DFT results

Crystal	Symmetry	Case	Theory	Result	lab value
WOsB	Fddd, orthorhombic	no spin	r2SCAN	density ρ 18.20 g/cm^3; E_coh 7.51 eV/atom; total density of states (TDOS) at EF 0.32 per eV per atom	-
Zr2WNiSi2	P-62m, hexagonal	-	r2SCAN	computed band-gap energy 0.00 eV	-
K3Cu3Si2O7	R32, rhombohedral	-	HSE06	computed band-gap energy 3.61 eV	-
Cs2LiMnCl6	I4/mmm, tetragonal	-	r2SCAN+U+rVV10	total magnetic moment per atom 0.40 Bohr magnetons per atom	-
CsV2O5	P21/m, monoclinic	-	r2SCAN	density ρ 3.72 g/cm^3; energy relative to competing phases 27 meV per atom; E_coh 5.61 eV/atom	CsV2O5 (monoclinic, P21/c): density = 3.87 g/cm³
Li3PaSe4	C2/m, monoclinic	-	r2SCAN+rVV10	density ρ 5.45 g/cm^3; E_coh 4.32 eV/atom	-
La2Co2Ni2P3	I-4m2, tetragonal	-	r2SCAN	bulk modulus K 133 GPa	-
Li2PbO2	Pmn21, orthorhombic	-	r2SCAN	density ρ 6.01 g/cm^3; energy relative to competing phases 43 meV per atom; E_coh 3.98 eV/atom	-
SrGe(BO3)2	R-3	-	HSE06	computed direct band gap 6.84 eV	-
ilmenite-type MnSnO3	R-3	-	r2SCAN	average volume per atom 12.0 A^3/atom	volume = 12.02 Å³/atom (diffraction)
SrTlP	P63/mmc, hexagonal	-	r2SCAN	computed band-gap energy 0.00 eV	-
CaCu2SiS4	Pc, monoclinic	-	r2SCAN	enthalpy of formation -0.96 eV/atom	-
Rb4ZnFe2GeS8	P2, monoclinic	-	r2SCAN	largest atom-resolved magnetic moment 2.94 μ_B; saturation magnetization 0.16 T	-
TaVO4	P21/c, monoclinic	-	r2SCAN+rVV10	density ρ 7.45 g/cm^3; energy relative to competing phases 9 meV per atom; E_coh 7.09 eV/atom	-
NaV2Se4	Pnnm	double counting: fixed, kelvin: 600	PBEsol+DMFT at 600 K with a fixed double counting, paramagnetic	effective mass enhancement from dynamical mean-field theory 1.9; linear specific-heat coefficient γ (DMFT, per f.u.) 22.7 mJ/(mol K²); largest long-lived local moment along one axis in paramagnetic DMFT 0.7 μ_B; maximum DMFT instantaneous local moment √⟨m_z²⟩ 1.98 μ_B	-
NaUO3Br	Cmcm, orthorhombic	no spin	r2SCAN	enthalpy of formation -2.74 eV/atom	-
Cr4Ge3F24	R-3, rhombohedral	-	r2SCAN+U+rVV10	density ρ 4.12 g/cm^3; energy relative to competing phases -2 meV per atom	-
L21 Ni2TaGa	-	-	r2SCAN	bulk modulus K 214 GPa	-
MnBr3	R3, rhombohedral	-	r2SCAN+rVV10	density ρ 4.51 g/cm^3; energy relative to competing phases -7 meV per atom; E_coh 2.90 eV/atom	-
NaTl2BiF6	Fm-3m, cubic	-	r2SCAN+rVV10	density ρ 7.16 g/cm^3; energy relative to competing phases 49 meV per atom; E_coh 3.75 eV/atom	-
CsNaRe2O8	P-3m1, trigonal	-	r2SCAN	average volume per atom 21.2 A^3/atom	-
triclinic Mg2B2O5	-	-	HSE06	computed direct band gap 7.26 eV	-
NaCdSb	P4/nmm, tetragonal	-	r2SCAN	total magnetic moment per atom 0.00 Bohr magnetons per atom	-
La2NCl2F	Ibam, orthorhombic	-	r2SCANh	average volume per atom 20.3 A^3/atom	-
Zr2Br3Cl	Cm	-	HSE06	computed direct band gap 0.93 eV	-
chalcopyrite AgAlS2	I-42d, tetragonal	-	HSE06	computed direct band gap 3.18 eV	band gap = 3.19 eV (the energy of the direct band-edge exciton, at 300 K, by thermoreflectance spectroscopy, on a single crystal)
CsSnI3	R-3, rhombohedral	-	HSE06	enthalpy of formation -1.00 eV/atom	-
Li3AlF6	R3, rhombohedral	-	PBE	modulus of rigidity 27 GPa; tensile modulus 71 GPa	-
CsTlAg2Se2	P4mm	-	AFQMC on cohesion (against r2SCAN+rVV10)	AFQMC correction to E_coh -0.16 eV/atom	-
KCo4O8	P-1, triclinic	-	r2SCAN	enthalpy of formation -1.33 eV/atom	-
Sb	Cccm, orthorhombic	-	r2SCAN+rVV10	total magnetic moment per atom 0.00 Bohr magnetons per atom	-
EuHO	P4/nmm	-	r2SCAN+rVV10	largest atom-resolved magnetic moment 6.00 μ_B; saturation magnetization 1.64 T; modulus of the electron spin polarization P(EF) 99 %; FM stabilisation energy against the most favourable competing order 15 meV per magnetic atom	-